DFT results

Crystal & Symmetry & Theory & Average volume per atom [Å3/atom] & observed \\
\hline
tetragonal URu2Si2 & I4/mmm, #139 & BEEF-vdW & 17 & volume = 16.30 Å³/atom (diffraction) \\
rock-salt lead monotelluride & - & rev-vdW-DF2 & 35 & volume = 33.90 Å³/atom (diffraction) \\
fluorite-type barium difluoride & - & HSE06 & 20 & volume = 19.86 Å³/atom (diffraction) \\
type-II clathrate Na3Si17 & - & r²SCAN0 & 20 & - \\
triclinic Tl4Nb2S11 & P-1, #2 & MS2 & 26 & volume = 25.44 Å³/atom (diffraction) \\
NaVSi2O6 & C2/c & vdW-DF2 & 11 & volume = 10.67 Å³/atom (diffraction) \\
ilmenite NaBiO3 & R-3 & rev-vdW-DF2 & 15 & volume = 14.30 Å³/atom (diffraction) \\
cubic GdIn3 & Pm-3m, #221 & PBE & 26 & - \\
monoclinic HfB2O5 & P21/c, #14 & vdW-DF3-opt2 & 9 & - \\
ZrW2O8 & P213 & B3LYP & 18 & volume = 17.44 Å³/atom (diffraction) \\
beta-gallium sesquiselenide & Cc, #9 & RPBE & 28 & volume = 24.56 Å³/atom (diffraction) \\
iridarsenite (iridium diarsenide) & P21/c, #14 & OFR2 & 17 & volume = 17.34 Å³/atom (diffraction) \\
blythite (Mn5Si3O12) & - & r²SCAN0 & 10 & volume = 10.40 Å³/atom (diffraction) \\
3R-indium(II) selenide & - & MACE-MPA-0 (a learned potential that was trained on PBE), at its own relaxed structure and not DFT's & 33 & - \\
rock-salt lanthanum monoantimonide & - & r²SCANh & 35 & volume = 33.93 Å³/atom (diffraction) \\
SrAuSi3 & I4mm & vdW-DF3-opt2 & 19 & - \\
magnesite (magnesium carbonate) & R-3c, #167 & optB86b-vdW & 9 & volume = 9.31 Å³/atom (297 K, diffraction) \\
monoclinic Na2Ti6O13 (disodium hexatitanate) & C2/m, #12 & r²SCAN+D3 & 12 & volume = 12.20 Å³/atom (diffraction) \\
H3PO4 & P21/c & PBE & 11 & volume = 10.02 Å³/atom (diffraction) \\
rhombohedral SnP2S6 & R3, #146 & r²SCAN+D3 & 23 & - \\
hexagonal tantalum disilicide & - & PET-OMat (a learned potential that was trained on PBE), at its own relaxed structure and not DFT's & 15 & volume = 14.47 Å³/atom (diffraction) \\
hexagonal Laves phase LaOs2 & - & r²SCAN+D4 & 19 & LaOs2 (Fd-3m): volume = 19.29 Å³/atom (diffraction) \\
PbCl2-type barium dibromide & - & r2SCAN & 35 & volume = 33.90 Å³/atom (diffraction) \\
orthorhombic CaGa2O4 (monocalcium gallate) & Pna21, #33 & PBEsol & 13 & volume = 12.69 Å³/atom (diffraction) \\